ordered Rb₀.₅K₀.₅Cl (110) in P4/mmm, d_slab = 12.5 Å
functional: PBEsol
conduction band minimum below the vacuum level: 1.07 eV

ordered Cd₀.₇₅Hg₀.₂₅Se₀.₂₅Te₀.₇₅ in R3m
functional: PBEsol
E_form: -0.33 eV/atom

PdSe₂ (010) in Pa3̄, d_slab = 6.3 Å
functional: SevenNet-l3i5 (machine-learned potential)
surface energy per unit area: 0.04 J m-2

ordered CaZnS₁.₅Se₀.₅ in P3m1
functional: HSE06@PBE
calculated direct gap Eg,dir: 2.492 eV

Fe₂PtNi (110) in Pmmm, d_slab = 6.3 Å
functional: PBEsol
magnetic moment: 1.71 μ_B/atom

Ta3NbC4 in P4/mmm, neutral Nb vacancy, 32-atom cell
functional: PBE
average nearest-neighbor outward relaxation at the defect site: 0.018 Å
largest atomic shift in the host crystal: 0.083 Å

Al₅InP₃As₃ in Cm
functional: B3LYP
calculated electronic band gap: 2.79 eV

VW₃Si₈ in Immm
functional: SevenNet-0 (machine-learned potential)
isotropic shear modulus μ (Hill approximation): 67.86 GPa
modulus of elasticity (Hill average): 184.1 GPa
ν_VRH: 0.356
longitudinal sound speed in the polycrystalline material: 5.989 km s⁻¹
polycrystalline shear wave velocity: 2.829 km s⁻¹
Debye temperature from elastic wave velocities: 398.0 K

Ti₂HfCN₂ in P3̄m1, molybdenum-on-titanium substitution, substitution level 1/8
functional: LDA
substitution energy: 2.18 eV

Ga5AlP3Sb3 in P3m1, neutral P interstitial, 36-atom cell, from the pure elements
functional: PBE+D3
remark: doubtful: it includes the strain energy of another functional's geometry
formation enthalpy: 1.60 eV

BiFeO₂S in P4mm
functional: PBE
length of lattice vector a: 3.814 Å
c-axis length: 5.670 Å

B1 PbSe
functional: PBE
length of lattice vector a: 6.219 Å
density: 7.904 g/cm^3
mean nearest-neighbour distance: 3.109 Å
mean separation ⟨d⟩ between lead and its 6 closest neighbors: 3.109 Å
experiment: a = 6.128 Å (powder diffraction file), density = 8.1 g/cm³ (300 K)

AlGa₂N₃ (100) in Imm2, d_slab = 9.5 Å
functional: PBEsol
ionization potential: 5.82 eV

ordered In₁.₅Al₀.₅O₃ in R3
functional: SevenNet-0 (machine-learned potential)
elastic stiffness constant C44: 59.82 GPa
largest normal-mode wavenumber at the simulation cell's Brillouin-zone center: 596.9 1/cm
ν_VRH: 0.323
longitudinal sound speed in the polycrystalline material: 6.167 km s⁻¹
polycrystalline shear wave velocity: 3.151 km s⁻¹
Debye temperature from elastic wave velocities: 459.0 K

LaAu₂ in Imma, neutral vacant gold site, 24-atom supercell
functional: PBE
mean density of states in a window of roughly ±0.4 eV centred on EF: 0.745 states/eV per atom

CaC₂ (001) in I4/mmm, d_slab = 9.5 Å
functional: HSE06
calculated direct gap Eg,dir: 3.146 eV

LiMgCo12P8 in P-6m2
functional: PBEsol
remark: doubtful: it includes the strain energy of another functional's geometry
E_form: -0.61 eV/atom

ordered Zn₂Ge₀.₅Si₀.₅O₄ in I4̄, neutral zinc interstitial, 28 atoms per supercell, pure elements as reference
functional: PBE
remark: doubtful: it includes the strain energy of another functional's geometry
formation enthalpy: 3.88 eV

SrLa (112̄0) in P6̄m2, d_slab = 9.6 Å
functional: PBEsol
work function Φ: 2.65 eV

ordered Ge₁.₅Si₁.₅N₄ in C2, neutral antisite germanium on the silicon sublattice (site 2 of 2), 28-atom supercell
functional: PBEsol
average nearest-neighbor outward relaxation at the defect site: 0.090 Å
largest atomic shift in the host crystal: 0.093 Å

Sn2SSe in Pmn21, (100) surface, 8.2 Å film
functional: PBE
ionization potential: 5.05 eV

CoNiSi₄ in R3̄m, neutral nickel interstitial, 24-atom supercell
functional: PBEsol
largest atomic shift in the host crystal: 0.088 Å

Al₃P₂As (010) in Imm2, d_slab = 17.6 Å
functional: PBE0@PBE
calculated direct gap Eg,dir: 2.917 eV

Li2AgPb in F-43m
functional: PBEsol
mean density of states in a window of roughly ±0.2 eV centred on EF: 0.265 states/eV per atom
average Fermi velocity: 10.18 10⁵ m/s